rock salt NaF, +1% biaxial strain parallel to (001) by DFT-r2SCAN -> cell volume per atom 12 A^3/atom [measured: unstrained NaF (Fm-3m): volume = 12.44 Å³/atom (303 K, diffraction)]
YScIn₂N₄ [No. 69], uniaxial strain ε = -1.5% along [010] by DFT-PBE -> cell volume per atom 13 A^3/atom
PdNiGeSi [Pmn21], +4.5% biaxial strain in the (001) plane by DFT-PBE -> cell volume per atom 15 A^3/atom
L12 Ni₃Si by DFT (LDA) -> cell volume per atom 10 A^3/atom